Calculated properties

HSE06 predicts that Zr2N2O [I4/mmm] has a computed smallest direct gap of 3.039 eV. PBEsol gives Ag2SnTeO6 [R3] (remark: doubtful: the gap is so narrow that the bands may be crossed or inverted) a computed smallest direct gap of 0.102 eV. M06-SX gives AgTaO3 [C2/m] a computed smallest direct gap of 3.714 eV. DD-r2SCANH predicts that β-bismuth tetratitanate ((001) plane strained biaxially by +2%, remaining dimensions unchanged) has a computed smallest direct gap of 4.275 eV. Experimentally, unstrained SrNbNO2 (perovskite, I4/mcm) has a band gap of 1.8 eV (powder, UV-vis diffuse reflectance spectroscopy). GW (G₀W₀@PBE) gives SrNbNO2 [P4mm] (+3% shear strain between [100] and [001]) a computed smallest direct gap of 3.275 eV. B3PW91 predicts that tungsten telluride [R3m] has a computed smallest direct gap of 1.910 eV. optB88-vdW predicts that Li2HfCl6 [R-3] (-2% uniaxial strain along [11-20]) has a computed smallest direct gap of 4.154 eV. Experiment gives unstrained LaGaO3 (Pnma) a band gap of 4.4 eV. HSE06 gives orthorhombic perovskite lanthanum gallate (strained +3% in shear between [001] and [010]) a computed smallest direct gap of 5.546 eV, an energy relative to the unstrained cell of 3.443 meV/atom and a shear stress of 3.113 GPa.